Calculated properties

Task: estimate the HSE result for CrLiOS (P3m1, trigonal) (remark: not the ground state).
Answer: calculated band gap 2.43 eV

Task: estimate the GGA-PBE result for RePbSe4 (P3m1, trigonal) (pressurized to 0.5 GPa).
Answer: density of states within about 0.2 eV of the Fermi level 0.718 states/eV per atom, spin polarisation near the Fermi level 21.00 % and largest spin moment on one atom 1.029 μB

Task: estimate the PET-OMat-S (machine-learned potential) result for ZrSiO4 (Cmmm, orthorhombic).
Answer: volume 10.5 Å³/atom
Experiment gives ZrSiO4 (I41/amd) a volume of 10.94 Å³/atom (diffraction).

Task: estimate the HSE06@PBE result for GaInO3 II ((0001) in-plane biaxial strain of +2%, no out-of-plane cell relaxation).
Answer: calculated smallest direct gap 3.019 eV
Experiment gives unstrained GaInO3 (β-Ga2O3 type, C2/m) a band gap of 3.3 eV (approximate).

Q: What does GGA-PBE give for ordered Cd0.5Zn0.5Te (P3m1, trigonal) (uniaxial strain ∥ [11-20]: +0.75%)?
A: The volume is 32.9 Å³/atom.

Q: What does GGA-PBEsol give for NiCoO2 (R-3m, rhombohedral)?
A: The lattice constant a is 2.846 Å, the lattice constant c is 15.05 Å, the density is 7.063 g/cm³ and the mean distance to the nearest neighbour is 2.059 Å.

Q: What does r2SCAN+rVV10 give for AgSb2AlSe5 (P3m1, trigonal)?
A: The volume is 23.6 Å³/atom.

Task: estimate the GGA-PBE result for Ag3Cu3SnGe (Pmm2).
Answer: formation energy 0.08 eV/atom

Task: estimate the PET-OMat-S (machine-learned potential) result for hexagonal Ag2O (P-3m1, trigonal).
Answer: bulk modulus 94 GPa

Q: What does GGA-PBEsol give for MnCuO2 (P-1, triclinic)?
A: The lattice constant a is 2.845 Å, the lattice constant b is 3.084 Å, the lattice constant c is 5.867 Å, the density is 5.595 g/cm³, the mean distance to the nearest neighbour is 1.845 Å and the shortest distance from Cu to its first shell of neighbours is 1.824 Å.
Measurements on it find a = 5.575, b = 2.88, c = 5.893 Å (triclinic distorted delafossite, C-1 setting, 2 K, neutron powder diffraction, on the paper's own axes). Measurements on MnCuO2 (crednerite, C2/m) find a density of 5.3 g/cm³.

Q: What does optB88-vdW give for 2H-WS2?
A: The shear modulus (Hill average) is 41.23 GPa, the Young's modulus (Hill average) is 101.3 GPa, the elastic constant C11 is 244.0 GPa, the elastic constant C12 is 58.10 GPa and the elastic constant C13 is 12.15 GPa.
Measurements on WS2 (P63/mmc) find a Young's modulus of 302.4 GPa (monolayer).

Q: What does PET-OMat-S (machine-learned potential) give for Cd6S3Se2Te (Cm, monoclinic) (uniaxial strain ∥ [001]: -1%)?
A: The volume is 28.9 Å³/atom.

Task: estimate the r2SCAN+D4 result for Be2MgN2 (P-3m1, trigonal).
Answer: calculated smallest direct gap 5.946 eV

Task: estimate the PET-OMAD-S (machine-learned potential) result for W2NbCN2 (P-6m2, hexagonal) (uniaxial strain ∥ [0001]: -1.2%).
Answer: energy relative to the unstrained cell 2.741 meV/atom and uniaxial stress, positive in tension -7.255 GPa

Task: estimate the PBE+D3 result for ordered HgSe0.5Te0.5 (R3m, rhombohedral) (uniaxial strain ∥ [0001]: +1%).
Answer: energy relative to the unstrained cell 0.564 meV/atom and uniaxial stress, positive in tension 0.507 GPa

Q: What does GFN1-xTB (tight binding) give for ordered InP0.5As0.5 (P-4m2, tetragonal) (biaxial ε_∥ = -1%, (100) plane) (remark: without LO-TO splitting)?
A: The highest zone-center phonon is 335 cm-1.

Q: What does GGA-PBE give for a free-standing 2D crystal of ordered In0.5Ga0.5S0.25Se0.75 (biaxially strained in plane by +1.5%)?
A: The electron effective mass is 0.19 m_e.

Task: estimate the HSE result for a sheet of InS (-0.8% uniaxial strain in its plane, at right angles to a shortest lattice vector).
Answer: electron affinity 4.26 eV

Q: What does PBE+D3 give for ordered Na0.75Rb0.25F (Imma, orthorhombic) (Imma ordering, 50% unlike pairs)?
A: The volume is 16.5 Å³/atom.

Q: What does MACE-MPA-0 (machine-learned potential) give for ZrWS4 (I-4, tetragonal)?
A: The volume is 26.6 Å³/atom.

Task: estimate the SCAN result for Ru4Ni3 (I4/mmm, tetragonal).
Answer: density of states within about 0.2 eV of the Fermi level 1.242 states/eV per atom

Task: estimate the GW (G₀W₀@PBE) result for Al2ScInN4 (P2/m).
Answer: calculated smallest direct gap 3.126 eV

Q: What does r²SCAN give for zinc blende PbSe?
A: The calculated smallest direct gap is 1.341 eV.
When PbSe (rocksalt, Fm-3m) is measured, the smallest direct gap is 0.29 eV (300 K).

Task: estimate the SevenNet-0 (machine-learned potential) result for ZrBaO3 (I4/mcm, tetragonal) (uniaxial strain ∥ [001]: -1.5%) (remark: doubtful).
Answer: lowest optical phonon at the zone centre (negative if imaginary) -49.07 cm⁻¹

Task: estimate the GGA-PBE result for ordered GaP0.2As0.8 (I-4, tetragonal) (biaxial ε_∥ = +1.5%, (001) plane).
Answer: volume 23.5 Å³/atom

Task: estimate the LDA result for soda niter (NaNO3) (pressurized to 6 GPa).
Answer: calculated smallest direct gap 3.184 eV

Q: What does GGA-PBEsol give for ordered Ga0.8In0.2N (R-3m, rhombohedral) (remark: without LO-TO splitting)?
A: The highest zone-center phonon is 622 cm-1.

Q: What does LDA give for Al3P2As (P3m1, trigonal)?
A: The elastic constant C13 is 45.52 GPa, the elastic constant C33 is 163.6 GPa and the elastic constant C44 is 39.74 GPa.

Q: What does WC give for AgTi (Pm-3m, cubic) (same cell size and shape as LuAg)?
A: The elastic constant C12 is 26.04 GPa, the elastic constant C44 is 31.54 GPa, the largest spin moment on one atom is 1.204 μB and the Poisson's ratio (Hill average) is 0.334.

Task: estimate the PW91 result for 4H-Ge (P63/mmc) (+1% biaxial strain in the (0001) plane).
Answer: energy relative to the unstrained cell 1.809 meV/atom and mean in-plane stress, positive in tension 1.309 GPa

Q: What does GGA-PBE give for Al2AsSb (R3m)?
A: The lowest optical phonon at the zone centre (negative if imaginary) is 60.05 cm⁻¹.

Task: estimate the GGA-PBE result for Nb2YLaO8 (I-4, tetragonal) (same cell size and shape as LaScNb2O8) (remark: doubtful).
Answer: electron effective mass 3.61 m_e